{"compound": "cubic FeIrTi2", "space_group": "Fm-3m", "system": "Ni replacing Fe, substituted fraction x = 1/8", "method": "DFT (r2SCAN)", "remark": "doubtful", "D(E) averaged from about 0.4 eV below to about 0.4 eV above EF [states/eV per atom]": 0.550, "largest on-site spin moment [Bohr magnetons]": 1.922}
{"compound": "orthorhombic copper indium telluride (CuInTe2)", "space_group": "Pmn21", "system": "(100) facet, film 4.4 angstroms in thickness", "method": "r2SCAN+SOC", "remark": "doubtful: it includes the strain energy of another functional's geometry", "surface formation energy [J m⁻²]": 0.26}
{"compound": "tetragonal AlCuGa", "space_group": "P4/nmm", "method": "PET-OMat-S (machine-learned potential)", "formation energy per atom [eV atom⁻¹]": -0.14}
{"compound": "Bi4V2O11", "space_group": "P-1", "system": "neutral V-on-Bi antisite (site 2 of 2), 34-atom cell", "method": "DFT (LDA)", "net spin magnetisation per cell [Bohr magnetons]": 2, "largest on-site spin moment [Bohr magnetons]": 1.912}
{"compound": "orthorhombic HfMg3Ni3Zr2", "space_group": "Amm2", "method": "SevenNet-0 (machine-learned potential)", "remark": "doubtful: it relaxed to a cell whose proportions differ from the given one's by over 8%", "aggregate shear-wave velocity VS [km s⁻¹]": 1.536, "Debye temperature from elastic constants [K]": 200.4}
{"compound": "triclinic C4MoTiZr2", "space_group": "P-1", "system": "Ge replacing C (next to 2 Mo, 1 Ti and 3 Zr), substituted fraction x = 1/16", "method": "hybrid DFT (HSE06)", "D(E) averaged from about 0.4 eV below to about 0.4 eV above EF [states/eV per atom]": 0.215}
{"compound": "rhombohedral AlAs6In5", "space_group": "R3", "system": "neutral interstitial Cu, 24-atom simulation cell, with respect to the elemental phases", "method": "vdW-DF3-opt1", "remark": "doubtful: it includes the strain energy of another functional's geometry", "ΔEf [eV]": 1.54}
{"compound": "tetragonal CrTa2", "space_group": "I4/mmm", "system": "(001) facet, film 9.7 angstroms in thickness", "method": "hybrid DFT (HSE06)", "calculated band-gap energy [eV]": 0.00}
{"compound": "hexagonal La3NiPd2Sn3", "space_group": "P-62m", "method": "DFT (PBEsol)", "elastic stiffness coefficient c33 [GPa]": 145.3, "elastic stiffness coefficient c44 [GPa]": 52.42, "Poisson's ratio νH in the Hill approximation": 0.291, "longitudinal acoustic velocity (polycrystalline average) [km s⁻¹]": 4.220, "aggregate shear-wave velocity VS [km s⁻¹]": 2.292, "Debye temperature from elastic constants [K]": 269.3}
{"compound": "Rh3Ni", "space_group": "Pm-3m", "system": "(111) surface, 4.3 Å film", "method": "DFT (PBEsol)", "spin polarization near the Fermi level [%]": -3.90, "largest on-site spin moment [Bohr magnetons]": 0.784}
{"compound": "Ti2Al", "space_group": "Pnma", "system": "(001) surface, 12.6 Å film", "method": "HSEsol", "D(E) averaged from about 0.2 eV below to about 0.2 eV above EF [states/eV per atom]": 0.552}
{"compound": "tetragonal In2SbTe", "space_group": "P4/mmm", "system": "(110) facet, film 12.2 angstroms in thickness", "method": "DFT (PBEsol)", "D(E) averaged from about 0.2 eV below to about 0.2 eV above EF [states/eV per atom]": 0.370}
{"compound": "Sc2TiZn6", "space_group": "P6/mmm", "system": "(10-10) surface, 19.2 Å film", "method": "DFT (PBEsol)", "vacuum work function [eV]": 4.21}
{"compound": "fluorite neptunium dioxide", "method": "PBEsol+U", "calculated band-gap energy [eV]": 2.30, "observed": "NpO2 (Fm-3m): band gap 2.85 eV (film, 295 K, optical absorption)"}
{"compound": "monoclinic Cd2SSe4Zn3", "space_group": "C2", "system": "(100) facet, film 9.1 angstroms in thickness", "method": "hybrid DFT (HSE06)", "surface formation energy [J m⁻²]": 0.69}
{"compound": "Ni2S3Se", "system": "two-dimensional (2D) nanosheet", "method": "hybrid DFT (HSE06)", "calculated largest energy gap near the Fermi level [eV]": 0.863, "calculated electronic gap between occupied and empty levels [eV]": 0.863}